Q: What does DFT-r2SCAN give for Al4B3P3As4 (No. 160) (+0.75% strain applied along the [0001] axis)?
A: The hole mass (harmonic mean over directions) is 0.296 m_e, the energy relative to the unstrained cell is 0.706 meV/atom and the uniaxial stress, positive in tension is 1.688 GPa.

Task: estimate the PBEsol+D3(BJ) result for AuLaCaSSe2 (No. 63).
Answer: calculated smallest direct gap 1.107 eV

Q: What does LDA+U give for NpBr3 (No. 176) (biaxial ε_∥ = +2.4%, (0001) plane)?
A: The net magnetic moment is 1.0 μB/atom.

Task: estimate the MACE-MPA-0 (machine-learned potential) result for Ga2Al4AsBi5 (P3m1) (-2% biaxial strain in the (11-20) plane).
Answer: energy relative to the unstrained cell 6.070 meV/atom and mean in-plane stress, positive in tension -1.568 GPa

In experiments on unstrained ZnO (hexagonal, P63mc), the band gap is 3.3 eV.
Task: estimate the DFT-HSE06 result for ZnO (R3m) (-3% biaxial strain in the (10-10) plane, other dimensions held).
Answer: calculated smallest direct gap 2.516 eV, energy relative to the unstrained cell 23.79 meV/atom and mean in-plane stress, positive in tension -10.83 GPa

Q: What does PET-OMat-S (machine-learned potential) give for Co3Cu2AgSb6 (R-3)?
A: The elastic constant C44 is 38.17 GPa, the Poisson's ratio (Hill average) is 0.327, the longitudinal speed of sound in a polycrystal is 4.104 km/s, the transverse speed of sound in a polycrystal is 2.080 km/s and the elastic Debye temperature is 260.0 K.

Q: What does DFT (LDA) give for TiPbO3 (No. 38)?
A: The mean electron effective mass is 0.84 m_e.

Q: What does DFT-r2SCAN give for Ru3ZnSi2 (P4/mmm) (at 9 GPa)?
A: The volume is 12 Å³/atom.

Q: What does rev-vdW-DF2 give for PtFeSi (No. 194) (at the lattice parameters of FeNiSi)?
A: The net magnetic moment is 0.0 μB/atom.

Q: What does DFT-HSE06 give for ZnTe (F-43m) (+3.6% shear strain between [110] and [001])?
A: The mean distance to the nearest neighbour is 2.645 Å, the shortest distance from Te to its first shell of neighbours is 2.645 Å and the longest distance from Te to its first shell of neighbours is 2.678 Å.

Task: estimate the DFT-r2SCAN result for Ga3NiMg2 (No. 166).
Answer: density of states within about 0.4 eV of the Fermi level 0.332 states/eV per atom

Task: estimate the DFT-HSE06 result for MnCu4Si2S7 (No. 5).
Answer: lattice constant a 11.60 Å, lattice constant b 5.391 Å, lattice constant c 8.345 Å, density 3.807 g/cm³, mean distance to the nearest neighbour 2.201 Å and β of the conventional cell 99.67 °

Q: What does DFT-PBEsol give for gamma-MnS (No. 186) (at 2 gigapascals) (remark: not the ground state)?
A: The net magnetic moment is 2.4 μB/atom.

Q: What does DFT-r2SCAN give for Sr2FeTaO6 (P4/mmm)?
A: The lattice constant a is 3.961 Å, the lattice constant c is 8.100 Å, the density is 6.638 g/cm³, the mean distance to the nearest neighbour is 2.108 Å, the shortest distance from O to its first shell of neighbours is 1.957 Å and the longest distance from O to its first shell of neighbours is 2.093 Å.

Q: What does DFT-PBEsol give for ZrTi2PbO6 (No. 225) (at 8 gigapascals) (remark: doubtful)?
A: The density of states within about 0.2 eV of the Fermi level is 0.401 states/eV per atom and the largest spin moment on one atom is 0.728 μB.

Q: What does r²SCAN+D3(BJ) give for Ga2SSe2 (No. 164) (remark: doubtful: the gap is so narrow that the bands may be crossed or inverted)?
A: The calculated band gap is 0.1 eV.

Task: estimate the EAM (force field) result for Pd7Ta6 (No. 166) (remark: without LO-TO splitting).
Answer: highest zone-center phonon frequency 288 cm-1

Q: What does PET-OMAD-S (machine-learned potential) give for La2InO2 (I4/mmm) (+1.6% biaxial strain in the (001) plane)?
A: The volume is 24 Å³/atom.

Task: estimate the DFT-r2SCAN result for AuKSe2 (No. 127).
Answer: formation energy -0.7 eV/atom

Task: estimate the DFT-r2SCAN result for CrMgRbBr6 (No. 149).
Answer: net magnetic moment 0.3 μB/atom

Q: What does HISS give for Bi6GeTe3Se2 (C2/m)?
A: The volume is 30 Å³/atom.

Task: estimate the DFT-HSE06 result for In5PAs4 (No. 139).
Answer: calculated band gap 0.0 eV

Q: What does DFT-r2SCAN give for Zr4N3 (Cmmm) (+2.4% biaxial strain in the (001) plane)?
A: The volume is 14 Å³/atom.

Task: estimate the PET-OMat-S (machine-learned potential) result for Ca4Bi2O (I4/mmm) (+1.2% shear strain between [001] and [100]).
Answer: energy relative to the unstrained cell 0.311 meV/atom and shear stress 0.297 GPa

Q: What does DFT (LDA) give for AlNiCo2 (No. 123)?
A: The density of states within about 0.2 eV of the Fermi level is 1.331 states/eV per atom, the mean Fermi velocity is 1.892 10⁵ m/s, the spin polarisation near the Fermi level is -52.14 % and the largest spin moment on one atom is 1.107 μB.

Q: What does WC give for Al3Te2Se2 (No. 12) (biaxial ε_∥ = +1.5%, (100) plane)?
A: The density of states within about 0.2 eV of the Fermi level is 0.224 states/eV per atom, the energy relative to the unstrained cell is 3.635 meV/atom and the mean in-plane stress, positive in tension is 1.544 GPa.

Task: estimate the DFT-r2SCAN result for Mg4Ag4Bi3Sb (I4mm).
Answer: density of states within about 0.4 eV of the Fermi level 0.169 states/eV per atom, shear modulus (Hill average) 13.97 GPa, Young's modulus (Hill average) 38.65 GPa, elastic constant C11 62.43 GPa, elastic constant C12 50.24 GPa and elastic constant C13 49.51 GPa

In experiments on C32H22CuN8O4S4 (P1) at ambient pressure, the volume is 11.68 Å³/atom (293 K, diffraction).
Task: estimate the rVV10 result for C32H22CuN8O4S4 (No. 1) (at 4 gigapascals).
Answer: volume 9 Å³/atom

Task: estimate the optB86b-vdW result for Ni7ZnAg2Ca2 (No. 6) (remark: doubtful: it includes the strain energy of another functional's geometry).
Answer: formation energy -0.1 eV/atom

Q: What does GW (G0W0 from HSE06) give for GeH4 (C2/c)?
A: The calculated band gap is 3.5 eV.

Q: What does PET-OMAD-S (machine-learned potential) give for AlRbPH (No. 186) (remark: without LO-TO splitting)?
A: The highest zone-center phonon frequency is 1649 cm-1.

In the lab, unstrained As2S3 (monoclinic, P21/c) shows a band gap of 2.5 eV.
Task: estimate the r²SCAN+D3(BJ) result for As2S3 (No. 62) (at the lattice parameters of As2Se3).
Answer: calculated band gap 1.1 eV